DFT results

SnGe2Si3N8 in Pm
functional: r²SCAN
lowest ω_opt(Γ) (< 0 if imaginary): 93.22 1/cm
orientationally averaged electronic relative permittivity εr,∞: 4.596
long-wavelength refractive index n∞ averaged over polarisation directions: 2.144

strontium aluminum titanium oxide (SrAl2TiO6) in I-42m
functional: SevenNet-l3i5 (machine-learned potential)
lowest ω_opt(Γ) (< 0 if imaginary): -266.1 1/cm

tantalum nitride (TaN) in I41md, (001) biaxial strain, ε = +1%
functional: PBEsol
atomic volume: 11 Å³/atom
expt.: unstrained TaN (P6/mmm): volume 11.28 Å³/atom (diffraction)

cadmium lead telluride (CdPbTe2) in R3m
functional: LAK
electron effective mass m*: 0.45 m0

CoCuAl in F-43m
functional: PBEsol
net magnetic moment μ: 0.0 μ_B/atom

moncheite (PtTe2), +3% uniaxial strain parallel to [0001]
functional: r²SCAN+D3(BJ)
lowest ω_opt(Γ) (< 0 if imaginary): 108.8 1/cm

W2Ta in I4/mmm
functional: SevenNet-0 (machine-learned potential)
atomic volume: 17 Å³/atom

B2NP in P3m1, at a pressure of 4 GPa
functional: PBE+D3(BJ)
(V − V0)/V0: -5.939 %

hafnium zirconium oxide (HfZr3O8) in Pmm2, (001) biaxial strain, ε = +3%
functional: HSE06@PBE
calculated Eg: 5.5 eV

Ni-Ga-Sn compound Ni6GaSn in P-6m2, under biaxial strain of +3.6% in the (0001) plane, other dimensions fixed
functional: PBEsol
remark: doubtful
density of states N(E) averaged over approximately EF ± 0.2 eV: 0.862 states/eV per atom

ruthenium iron carbide (RuFe3C4) in R3, (11-20) biaxial strain, ε = -2.25%
functional: PET-OMAD-S (machine-learned potential)
energy difference ΔE with respect to the unstrained lattice: 13.79 meV atom⁻¹
⟨σ∥⟩ (tension positive): -11.66 GPa

Cs2AgTaS4 in Fddd, +3% uniaxial strain along [100]
functional: PBEsol
first-shell S bond distance (max.): 2.541 angstrom
average Poisson strain: -0.730 %

InSb3Se3Te3, 2D sheet, cell parameters taken from BiSb3Se3Te3
functional: r²SCAN
remark: doubtful
electron affinity (EA): 4.8 eV

TaCoC in Pmma
functional: PBE
formation energy from the elements: -0.1 eV atom⁻¹

trigonal Mg3As2
functional: LAK
formation energy from the elements: -0.6 eV atom⁻¹
expt.: Mg3As2 (phase not stated): formation enthalpy -371.5 kJ/mol (298 K)

K2AgSbCl6 in Fm-3m
functional: PBEsol
lowest ω_opt(Γ) (< 0 if imaginary): -61.21 1/cm
orientationally averaged electronic relative permittivity εr,∞: 4.700
long-wavelength refractive index n∞ averaged over polarisation directions: 2.168
optical birefringence (extraordinary minus ordinary): 0.000

silver copper iodide (AgCu5I6) in Pm
functional: HSE06+D3(BJ)
calculated Eg: 2.5 eV

CrSBr in Pmmn, spins ferromagnetic
functional: PBE0
largest single-site spin moment (m_max): 2.841 Bohr magnetons
expt.: CrSBr (Pmmn): ordered moment 3.09 μB (for Cr, at 1.8 K, by neutron diffraction, on a powder)

molybdenum tungsten oxide (MoWO6) in P4mm, (001) biaxial strain, ε = -1.6%
functional: PBE
remark: without LO-TO splitting
highest optical phonon frequency at Γ: 1032 1/cm

Cu2PbGeSe4 in I-4, (001) biaxial strain, ε = -4.5%
functional: PBE
ε⊥ (normal to the (001) plane): 5.934 %

HgZn5Se3Te3 in P3m1
functional: PBE+U
atomic volume: 27 Å³/atom

Ti-Co-Cu compound Ti2CoCu in P4/mmm
functional: r²SCAN
remark: doubtful
net magnetic moment μ: 0.0 μ_B/atom

Si-XII
functional: PBE
stiffness matrix element C44: 61.37 GPa

Pt2STe, 2D sheet, +1% uniaxial strain along the shortest lattice vector, other dimensions fixed
functional: PBEsol
remark: doubtful
vacuum work function: 4.6 eV

ZrTi3Si4 in Cmc21
functional: rSCAN
density of states N(E) averaged over approximately EF ± 0.4 eV: 0.358 states/eV per atom

CdI2-type MnI2, at a pressure of 8 GPa
functional: LDA+U
remark: not the ground state
lowest ω_opt(Γ) (< 0 if imaginary): 93.09 1/cm

BiGaS2Te in Imm2
functional: PBEsol
directional harmonic mean hole mass ⟨1/mh*⟩⁻¹: 1.382 m0

B2 TiRu in Pm-3m
functional: PBE
density of states N(E) averaged over approximately EF ± 0.2 eV: 0.262 states/eV per atom
mean Fermi speed: 6.695 10⁵ m/s
isotropic shear modulus μ (Hill approximation): 110.2 GPa
aggregate Young's modulus Y (VRH): 282.9 GPa
stiffness matrix element C11: 423.1 GPa
stiffness matrix element C12: 114.9 GPa

SiGe in I-4m2
functional: PBEsol+SOC
atomic volume: 17 Å³/atom

AsI3 in R-3, at a pressure of 4 GPa
functional: LDA
calculated smallest valence-to-conduction band gap at the same k-point: 1.710 eV

Sn3Sb2Te6 in C2/m, (010) biaxial strain, ε = +1.5%
functional: PBEsol
a-axis lattice constant: 13.92 angstrom
lattice parameter b: 6.157 angstrom
unit-cell parameter c: 8.757 angstrom
density: 6.338 g/cm3
average distance from each atom to its closest neighbor: 3.055 angstrom
distance from tellurium to the closest atom in its first coordination shell: 3.028 angstrom

4H-SnS2 in P63mc
functional: PBE+D3(BJ)
static k value: 15
expt.: SnS2 (P-3m1): static permittivity 17.8 (in the basal plane)